Simulation summary

Compound  Symmetry  Method  Dissolved plus gaseous atom fraction on an O- and H-free basis (pH = 1, E = 0.8 V) [%]  Volume ratio of oxygen-containing solid products to the parent phase at pH 1 and 0.8 V  Gibbs free energy relative to the stable Pourbaix phases at 0.8 V and pH 1 [eV/atom]
PtSe  R-3m  a Pourbaix diagram (r²SCAN, with tabulated energies of ions and oxides)  50  0.0  0.16